First-principles data

(11-20) wurtzite aluminum phosphide surface [P63mc, hexagonal], terminated by AlP over AlP, from the bulk band edges by DFT (r2SCAN) => valence band maximum below the vacuum level 5.82 eV
(110) rock-salt cesium hydride surface, terminated by a half-occupied layer of CsH over CsH, from the bulk band edges by r2SCAN+rVV10 => valence band maximum below the vacuum level 3.40 eV
KScMo2O8 [P-3m1], (10-12) surface, ending in half a plane of O over half a plane of O and MoO2, from the bulk band edges by hybrid DFT (HSE06) => valence band maximum below the vacuum level 8.80 eV
MgB2O4 (magnesium metaborate) [C2/c, monoclinic], (40-1) surface, terminated by O over BO, from the bulk band edges by hybrid DFT (HSE06) => valence band maximum below the vacuum level 8.65 eV
(001) BeCdSi2P4 surface [I-4, tetragonal], terminated by a half-occupied layer of CdSi over 2 P, from the bulk band edges by hybrid DFT (HSE06) => valence band maximum below the vacuum level 4.99 eV
SnTe (tin telluride) [Pnma, orthorhombic], (101) surface, terminated by Sn over Sn, from the bulk band edges by hybrid DFT (HSE06) => valence band maximum below the vacuum level 4.44 eV
(10-11) ε-indium sulfide surface, terminated by S over In, from the bulk band edges by DFT (r2SCAN) => valence band maximum below the vacuum level 6.86 eV
(001) YRuO4 surface [P21/c, monoclinic], terminated by O over Y, from the bulk band edges by DFT (r2SCAN) => valence band maximum below the vacuum level 5.27 eV
(010) Zn3BeO4 surface [Pmn21, orthorhombic], terminated by Zn2O2 over BeO, from the bulk band edges by DFT (r2SCAN) => valence band maximum below the vacuum level 6.27 eV
Ag2FeSnS4 [I-42m], (110) surface, ending in Ag2S2 over FeSnS2, from the bulk band edges by DFT (r2SCAN) => valence band maximum below the vacuum level 5.76 eV
(010) VSiO3 surface [C2/c, monoclinic], terminated by VO2 over VSi2O2, from the bulk band edges by hybrid DFT (HSE06) => valence band maximum below the vacuum level 4.63 eV
CaAl4O7 (calcium dialuminate) [C2/c, monoclinic], (110) surface, terminated by a half-occupied layer of O over Al and CaO2, from the bulk band edges by hybrid DFT (HSE06) => valence band maximum below the vacuum level 7.50 eV
(210) Ba2ZrTiO6 surface [Fm-3m, cubic], terminated by a half-occupied layer of Ba2O2 over ZrTiO4, from the bulk band edges by hybrid DFT (HSE06) => valence band maximum below the vacuum level 5.88 eV
(010) monoclinic cesium tin chloride surface, terminated by a half-occupied layer of Cs over SnCl, from the bulk band edges by hybrid DFT (HSE06) => valence band maximum below the vacuum level 5.56 eV; vs observed: CsSnCl3 (Pm-3m): ionisation energy = 6.44 eV (film, UPS aligned with DFT DOS)
Cd4Te3S [Pmn21], (010) surface, ending in Cd2Te2 over CdS, from the bulk band edges by hybrid DFT (HSE06) => valence band maximum below the vacuum level 5.94 eV
Ba3HfSn2O9 [P-3m1], (10-10) surface, ending in half a plane of O over BaSnO, 2 O and BaHfO, from the bulk band edges by DFT (r2SCAN) => valence band maximum below the vacuum level 6.40 eV
(100) K2Ir(NH3)Cl5 surface [Pnma, orthorhombic], terminated by H over NH2 (out of NH2Cl), Cl (out of NH2Cl) and IrCl2, from the bulk band edges by hybrid DFT (HSE06) => valence band maximum below the vacuum level 5.40 eV
(01-1) SrV4O10 surface [P-1, triclinic], terminated by O (out of VO) over V (out of VO) and O, from the bulk band edges by r2SCAN+U => valence band maximum below the vacuum level 5.59 eV
(01-12) ScAl(BO3)2 surface [R-3, rhombohedral], terminated by BO over 2 O, from the bulk band edges by DFT (r2SCAN) => valence band maximum below the vacuum level 8.45 eV
SrCaSn2O6 [Pmn21], (100) surface, ending in SrCaO2 over 2 O, from the bulk band edges by hybrid DFT (HSE06) => valence band maximum below the vacuum level 5.47 eV
(010) calcium metagermanate perovskite surface [Pnma, orthorhombic], terminated by CaO over O, from the bulk band edges by hybrid DFT (HSE06) => valence band maximum below the vacuum level 5.14 eV
(110) Cu2Al2TeSe3 surface [C2, monoclinic], terminated by Se over Al, from the bulk band edges by DFT (r2SCAN) => valence band maximum below the vacuum level 5.20 eV
CaMg5Se6 [C2/m], (11-1) surface, ending in Se over 2 Mg, from the bulk band edges by DFT (r2SCAN) => valence band maximum below the vacuum level 6.05 eV
Ba2MnTaO6 [I4/mmm], (110) surface, ending in MnTaO4 over Ba2O2, from the bulk band edges by hybrid DFT (HSE06) => valence band maximum below the vacuum level 6.24 eV
(001) RbSm(CO3)2 surface [C2/c, monoclinic], terminated by O over O and O, from the bulk band edges by hybrid DFT (HSE06) (remark: 4f levels left out) => valence band maximum below the vacuum level 7.57 eV
(100) Ca2Sb2O2Se3 surface [C2/m, monoclinic], terminated by a half-occupied layer of Se over Ca, from the bulk band edges by DFT (r2SCAN) => valence band maximum below the vacuum level 4.12 eV
(100) Co(BF4)F surface [C2/c, monoclinic], terminated by F over F and CoBF, from the bulk band edges by r2SCAN+U => valence band maximum below the vacuum level 7.80 eV
(211) Cu5Sc5O13 surface [P1, triclinic], terminated by O over O and 2 O, from the bulk band edges by DFT (r2SCAN) => valence band maximum below the vacuum level 5.61 eV
(010) NaCaAsO4 surface [Pnma, orthorhombic], terminated by a half-occupied layer of Na over O, from the bulk band edges by DFT (r2SCAN) => valence band maximum below the vacuum level 6.42 eV
(010) Zn5Te4S surface [Imm2, orthorhombic], terminated by Te over Zn and Zn, from the bulk band edges by r2SCAN+rVV10 => valence band maximum below the vacuum level 5.25 eV
(010) monoclinic double perovskite strontium cobalt tungstate surface, terminated by O over O, from the bulk band edges by r2SCAN+U => valence band maximum below the vacuum level 6.02 eV
(0001) Mo2Se3S surface [P-6m2, hexagonal], terminated by Se over Mo, Se and S, from the bulk band edges by hybrid DFT (HSE06) => valence band maximum below the vacuum level 5.45 eV